| Compound | Symmetry | Case | Theory | Volume [Å³/atom] | expt. |
|---|---|---|---|---|---|
| CoPdNi4 | Cmmm | +0.75% (001) biaxial strain | PET-OMat-S (machine-learned potential) | 11.7 | - |
| ZnCdAs2O7 | Cc | - | PBEsol | 12.8 | - |
| PdNi2Sn4 | R-3m | external pressure of 4 GPa | PBEsol | 18.2 | - |
| TaZr2S5Se | P3m1 | - | r²SCAN+D3(BJ) | 21.8 | - |
| N2O | Pnma | at 4 GPa | LDA | 10.9 | - |
| Lu2O3 | C2/m | - | PET-OMat-S (machine-learned potential) | 13.0 | Lu2O3 (I213): volume = 14.02 Å³/atom (diffraction) |
| SrMoF6 | I4/m | +2% axial strain in the [110] direction | MACE-MPA-0 (machine-learned potential) | 22.4 | - |
| Cs2LiYBr6 (CLYB) | Fm-3m | - | WC | 32.9 | - |
| Ag2HgGeS4 | I-42m | -3% (001) biaxial strain | HSE06 | 22.8 | - |
| PdPtAu2Cu2In2 | C222 | - | HSE06 | 16.2 | - |
| BaO2 | Cmcm | - | PBEsol | 19.8 | BaO2 (I4/mmm): volume = 16.33 Å³/atom (diffraction) |
| Cu2HgSiS4 | I-42m | - | PBEsol | 18.8 | - |